Compound; Symmetry; System; Functional; Result; experiment
Sc2GaAlO6; P-6m2, No. 187; under biaxial strain of -3% in the (0001) plane; r²SCAN; calculated lowest direct band-gap energy E_dir 4.268 eV; -
zirconium oxide; Pca21, No. 29; -; optB88-vdW; calculated lowest direct band-gap energy E_dir 4.065 eV; ZrO2 (monoclinic, P21/c): smallest direct gap 5.3 eV (electron energy loss spectroscopy)
In2GaAlAs4; Pmm2, No. 25; -; LDA; calculated lowest direct band-gap energy E_dir 0.284 eV; -
PbSi4C5; R3m, No. 160; under biaxial strain of +2.4% in the (0001) plane; mBJ; calculated lowest direct band-gap energy E_dir 1.555 eV; -
trigonal tellurium; P3121, No. 152; -; r2SCAN+rVV10; calculated lowest direct band-gap energy E_dir 0.294 eV; band gap 0.34 eV (hexagonal)
InAl5P6; P31m, No. 157; -; HSE06@PBE; calculated lowest direct band-gap energy E_dir 2.865 eV; -
rutile ferrous fluoride; -; fixed MnF2 cell; r2SCAN0; "calculated lowest direct band-gap energy E_dir 4.839 eV; maximum spin magnetic moment on a single atom 3.766 μB"; unstrained FeF2 (rutile, P42/mnm): ordered moment 3.93 μB (single crystal, for Fe, high-energy nonresonant magnetic x-ray diffraction)
PbCd5Se6; P3m1, No. 156; under biaxial strain of -1.2% in the (0001) plane; revPBE; calculated lowest direct band-gap energy E_dir 0.963 eV; -
Ge2Sc2Te5; P-3m1; +1.2% biaxial strain in the (0001) plane; HSEsol; calculated lowest direct band-gap energy E_dir 1.116 eV; -
AlBN2; Pmma; -; SCAN; calculated lowest direct band-gap energy E_dir 3.079 eV; -
SrTi2SnO6; P4/mmm, No. 123; -; PBEsol+U; calculated lowest direct band-gap energy E_dir 1.921 eV; -
In4TeSe2S; P3m1, No. 156; -; HSE06@PBE; calculated lowest direct band-gap energy E_dir 0.618 eV; -